First-principles data

We ran r²SCAN on Zn2CdRb2O4 [#12] and found that its volume is 16 Å³ per atom.
When InPbCsCl6 [#149] is calculated with r2SCAN+rVV10, the volume is 36 Å³ per atom.
We ran r2SCAN+U on Cr2NiRbO8 [#147] and found that its volume is 15 Å³ per atom.
When Am3Ga4LaO12 [#6] is calculated with r²SCAN, the volume is 12 Å³ per atom.
When LaIrZn2 [Cmcm] is calculated with r²SCAN, the volume is 20 Å³ per atom.
We ran r2SCAN+U on CeO2H2Cl [#11] and found that its volume is 13 Å³ per atom.
We ran r2SCAN+rVV10 on BiRbH2F8 [#2] and found that its volume is 15 Å³ per atom.
When Pb2RbF7 [#65] is calculated with r²SCAN, the volume is 18 Å³ per atom.
When C14H18Cl2N2O2 [#2] is calculated with r2SCAN+rVV10, the volume is 9 Å³ per atom. When it is measured, the volume is 9.64 Å³/atom (200 K, diffraction).
When SrRhN [P42/mmc] is calculated with r²SCAN, the volume is 18 Å³ per atom.
When Y3LaSr3Te8 [#166] is calculated with r2SCAN+rVV10, the volume is 34 Å³ per atom.
When Bi2Rh2Sr [#11] is calculated with r²SCAN, the volume is 24 Å³ per atom.
We ran r²SCAN on Na2BrF8 [#12] and found that its volume is 14 Å³ per atom.
We ran r²SCAN on ZnAu5Mg2 [#55] and found that its volume is 17 Å³ per atom.
We ran r²SCAN on ZnCuSc4 [#123] and found that its volume is 20 Å³ per atom.
When TiTl4S4 [#14] is calculated with r2SCAN+rVV10, the volume is 28 Å³ per atom.